Calculated properties

r²SCAN+rVV10 predicts that CrCsH<sub>3</sub> (space group #140) has a cell volume per atom of 15.9 A^3/atom.
r²SCAN+rVV10 predicts that zinc-blende GeSi (space group #216) has a cell volume per atom of 21.2 A^3/atom.
r2SCAN gives GaAgSiS<sub>4</sub> (space group #82) a cell volume per atom of 21.5 A^3/atom.
r2SCAN gives MgLa<sub>2</sub>Si<sub>2</sub>Te<sub>2</sub> (space group #156) a cell volume per atom of 28.5 A^3/atom.
Measurements on InNaTe2 (I4/mcm) find a volume of 31.53 Å³/atom (diffraction). r2SCAN predicts that InNaTe<sub>2</sub> (space group #140) has a cell volume per atom of 31.8 A^3/atom.
In the lab, Ca3PN (Pm-3m) shows a volume of 21.16 Å³/atom (diffraction). r²SCAN+rVV10 gives Ca3PN (space group Pm-3m) a cell volume per atom of 20.6 A^3/atom.
r²SCAN+U predicts that In3CrO6 (space group R3) has a cell volume per atom of 12.3 A^3/atom.
PBEsol gives Au<sub>2</sub>BaH<sub>2</sub> (space group #160) a cell volume per atom of 19.4 A^3/atom.
r2SCAN gives KMg<sub>4</sub>B<sub>3</sub>O<sub>9</sub> (space group #13) a cell volume per atom of 13.5 A^3/atom.
r2SCAN predicts that ScYS<sub>3</sub> (space group #62) has a cell volume per atom of 21.3 A^3/atom.
r²SCAN+rVV10 predicts that ZrSF<sub>2</sub> (space group #12) has a cell volume per atom of 16.7 A^3/atom.
r2SCAN predicts that LuYO2Te (space group P-3m1) has a cell volume per atom of 18.4 A^3/atom.
r2SCAN predicts that WO (space group #221) has a cell volume per atom of 11.6 A^3/atom.
r²SCAN+rVV10 gives Y<sub>2</sub>NI<sub>2</sub> (space group #164) a cell volume per atom of 25.5 A^3/atom.
r2SCAN predicts that Ti<sub>2</sub>BiPS<sub>2</sub> (space group #166) has a cell volume per atom of 19.9 A^3/atom.
r²SCAN+rVV10 gives ZrSeS<sub>2</sub> (space group #6) a cell volume per atom of 21.8 A^3/atom.
When TiSrO3 (Pm-3m) is measured, the volume is 11.91 Å³/atom (diffraction). r2SCAN gives TiSrO<sub>3</sub> (space group #160) a cell volume per atom of 12.0 A^3/atom.
In the lab, Ta2Mg4O9 (P-3c1) shows a volume of 10.82 Å³/atom (diffraction). r2SCAN gives corundum-type Ta<sub>2</sub>Mg<sub>4</sub>O<sub>9</sub> a cell volume per atom of 10.7 A^3/atom.
When WS2 (R3m) is measured, the volume is 17.74 Å³/atom (diffraction). r²SCAN+rVV10 gives WS<sub>2</sub> (space group #157) a cell volume per atom of 18.8 A^3/atom.
PBEsol predicts that Tl<sub>4</sub>BSe<sub>3</sub>Br (space group #160) has a cell volume per atom of 29.2 A^3/atom.
r²SCAN+rVV10 gives LaGeI (space group #164) a cell volume per atom of 32.4 A^3/atom.
r2SCAN predicts that PbHgDy (space group #189) has a cell volume per atom of 26.7 A^3/atom.
r2SCAN gives Sr<sub>2</sub>TiO<sub>6</sub>Te (space group #146) a cell volume per atom of 14.4 A^3/atom.
r2SCAN predicts that ReCuO<sub>4</sub> (space group #152) has a cell volume per atom of 16.8 A^3/atom.
r²SCAN+rVV10 gives BiMgPo (space group #166) a cell volume per atom of 35.5 A^3/atom.
In experiments on ThBaO3 (Pm-3m), the volume is 17.98 Å³/atom (diffraction). r²SCAN+rVV10 predicts that ThBaO<sub>3</sub> (space group #74) has a cell volume per atom of 18.1 A^3/atom.
PBE gives Sr2Rh3As (space group R-3m) a cell volume per atom of 19.3 A^3/atom.
r2SCAN gives NdTc4Si2 (space group Cmmm) a cell volume per atom of 16.8 A^3/atom.
In experiments on ZnBa2Sb2 (Ibam), the volume is 35.37 Å³/atom (200 K, diffraction). r²SCAN+rVV10 predicts that ZnBa<sub>2</sub>Sb<sub>2</sub> (space group #72) has a cell volume per atom of 35.5 A^3/atom.
PBEsol gives Sr3Au4 (space group R-3) a cell volume per atom of 25.8 A^3/atom.
r2SCAN gives Rh<sub>4</sub>GaLiO<sub>8</sub> (space group #216) a cell volume per atom of 10.9 A^3/atom.
r2SCAN gives Li2CaRh (space group Fm-3m) a cell volume per atom of 17.1 A^3/atom.